Computed values

In6As5Sb (space group C2), Pb substituting for In (next to 4 As), 1 in 24
functional: r2SCAN
remark: doubtful: it includes the strain energy of another functional's geometry
ΔE_sub: 1.12 eV

orthorhombic USeTe (space group Pnma), (110) face, 7.3 Å film
functional: LDA
density of states within about 0.2 eV of the Fermi energy: 3.164 states/eV per atom
spin polarization near the Fermi level: 99.98 %
largest on-site spin moment: 2.074 μB

La5FeAg2 (space group Pbam), (010) surface, 18.3 Å film
functional: MS-PBEl
density of states within about 0.2 eV of the Fermi energy: 1.030 states/eV per atom

L12 FePd3
functional: PBEsol+SOC
density of states within about 0.4 eV of the Fermi energy: 1.038 states/eV per atom
largest on-site spin moment: 3.247 μB
maximum on-site orbital magnetic moment (absolute value): 0.073 μB
expt.: ordered moment 3 μB (for Fe, neutron diffraction)